Computed values

monoclinic SnPb7S6Se2 (space group C2/m) was studied in PBEsol, where its formation energy per atom equals -0.5 eV per atom.

WIr5 (space group Amm2) (-1.2% biaxial strain in the (100) plane) was studied in PET-MAD-S 1.6 (machine-learned potential), where its volume per atom equals 14 Å^3/atom.

Measurements on SnRb2Cl6 (Fm-3m) find an optical gap of 4.42 eV (powder, diffuse reflectance). Within PBEsol, vacancy-ordered double perovskite SnRb2Cl6 (space group Fm-3m) is found to have a calculated VBM–CBM gap of 2.4 eV.

orthorhombic Hg6NbZr (space group Amm2) was studied in PET-MAD-S 1.6 (machine-learned potential) (remark: without LO-TO splitting), where its highest optical phonon frequency at Γ equals 146 cm^-1.

Within BLYP, WMoO6 (space group P4/mmm) is found to have a calculated VBM–CBM gap of 0.0 eV.

Within r²SCAN+D3(BJ), monoclinic Al2InScO6 (space group Cm) (remark: doubtful) is found to have a m_h* (harmonic average over directions) of 2.199 m_e.

W4IrRhAl6 (space group P-3m1) was studied in vdW-DF3-opt1, where its DOS within ~0.4 eV of E_F equals 0.422 states/eV per atom.

Within HSE06@PBE, tetragonal PtK2Br6 (space group P4/mnc) (+2.25% biaxial strain in the (001) plane) is found to have a calculated VBM–CBM gap of 2.3 eV.

Within r2SCAN, SrPbF6 (space group R-3) (on the lattice of BaPbF6) is found to have a stiffness matrix element C11 of 30.74 GPa, a stiffness matrix element C12 of 31.65 GPa, a stiffness matrix element C13 of 6.27 GPa, a stiffness matrix element C33 of 67.35 GPa and a stiffness matrix element C44 of 2.90 GPa.

Within TASK, LiHfRhGe (space group F-43m) (remark: doubtful) is found to have a m_e* of 0.63 m_e.

Experimentally, RuSrO3 (orthorhombic perovskite, Pnma) at ambient pressure has a density of 6518 kg/m³. Within r2SCAN, hexagonal RuSrO3 (space group P63mc) (at 20 GPa) is found to have an a-axis lattice constant of 5.208 Å, a c lattice constant of 4.854 Å, a D_calc of 6.895 g/cm3, an average nearest-neighbour interatomic distance of 2.088 Å, a distance from ruthenium to the closest atom in its first coordination shell of 1.960 Å and a distance from Ru to its farthest first-shell neighbor of 1.960 Å.

Within PET-OMat-S (machine-learned potential), trigonal Cr4SrBaO8 (space group P-31m) is found to have a min. optical phonon freq. at Γ (imag. as negative) of -133.6 cm^-1.

orthorhombic ZrPbO3 (space group Amm2) (+0.75% uniaxial strain along [001]) was studied in r²SCAN+SOC, where its m_h* (harmonic average over directions) equals 0.618 m_e, its E_strained − E_unstrained equals 0.350 meV/atom and its uniaxial stress (+ tensile, − compressive) equals 1.020 GPa.

Within LDA, hexagonal GeC (space group P63/mmc) (-2.4% uniaxial strain along [0001]) is found to have a min. optical phonon freq. at Γ (imag. as negative) of 27.80 cm^-1.

Within PBEsol, Ti3CrCN (space group Amm2) (on the lattice of Ti3MoCN) is found to have a magnetization M of 0.1 μ_B/atom.

Experimentally, unstrained TiS2 (P-3m1) has a refractive index of 3.79 (at 589 nm, only one index listed). cubic TiS2 (space group Fd-3m) (+3.38% shear strain between [001] and [110]) was studied in r2SCAN, where its 589 nm reflectivity equals 42.94 %, its refractive index n (λ = 589 nm) equals 2.626, its extinction coefficient κ (λ = 589 nm) equals 2.293, its refractive index n (λ = 193 nm) equals 0.996 and its extinction coefficient κ (λ = 193 nm) equals 1.782.

Within Stillinger-Weber (force field), trigonal HgZnSSe (space group P3m1) is found to have a volume per atom of 24 Å^3/atom.

Na4Ga3Ge (space group Pmm2) was studied in AM05, where its DOS within ~0.2 eV of E_F equals 0.525 states/eV per atom.

orthorhombic C2N2Te3 (space group Pnma) (+1.2% biaxial strain in the (100) plane) was studied in rVV10, where its m_e* equals 0.63 m_e.

monoclinic Ga2AgCuS3Te (space group Cm) was studied in HSE06, where its calculated lowest direct bandgap equals 1.167 eV.

Within r²SCAN+SOC, Au3Cu7 (space group C2/m) (+2.4% uniaxial strain along [100]) is found to have a DOS within ~0.2 eV of E_F of 0.277 states/eV per atom.

Mg3TiRh4 (space group P4/mmm) (+1.2% uniaxial strain along [001]) was studied in r²SCAN-L (remark: doubtful), where its E_strained − E_unstrained equals 0.736 meV/atom.

Within r2SCAN, monoclinic Al4SiO8 (space group C2/m) (-3.6% biaxial strain in the (001) plane, other dimensions held) is found to have a m_h* (harmonic average over directions) of 4.343 m_e, an E_strained − E_unstrained of 41.15 meV/atom and a direction-averaged in-plane stress σ_ip (positive for tension) of -19.34 GPa.

Within r2SCAN, monoclinic ZrCu2Te3 (space group P21/m) (remark: doubtful: it includes the strain energy of another functional's geometry) is found to have a formation energy per atom of -0.6 eV per atom.